DFT results

compound & space group & system & experiment & theory & remark & maximum zone-center phonon frequency (no LO-TO splitting) [1/cm] \\
\hline
AgCoP & F-43m & - & - & r²SCAN & without LO-TO splitting & 267 \\
orthorhombic perovskite KNbO$_3$ & - & +2.25% shear strain between [001] and [100] & unstrained KNbO3 (orthorhombic perovskite, Amm2): highest zone-centre phonon = 601 cm⁻¹ (ceramic, Raman) & r²SCAN+D3(BJ)-ATM & without LO-TO splitting & 604 \\
BaCa$_3$Zn$_2$ & P4mm, tetragonal & - & - & GGA-PBEsol & without LO-TO splitting & 173 \\
AgAlCu$_2$O$_4$ & I$\bar{4}$2m, tetragonal & - & - & r²SCAN & without LO-TO splitting & 699 \\
In$_2$MgS$_4$ & I$\bar{4}$2m, tetragonal & on the lattice of MgIn2Se4 & - & r²SCAN & without LO-TO splitting & 303 \\
LaO$_4$Sb & C2/c, monoclinic & - & - & GGA-PBEsol & without LO-TO splitting & 708 \\
Zr2Te & P63/mmc & - & - & DFT-LDA & without LO-TO splitting & 241 \\
Al$_5$As$_2$P$_3$ & R3m, rhombohedral & - & - & PET-OMat-S (machine-learned potential) & without LO-TO splitting & 449 \\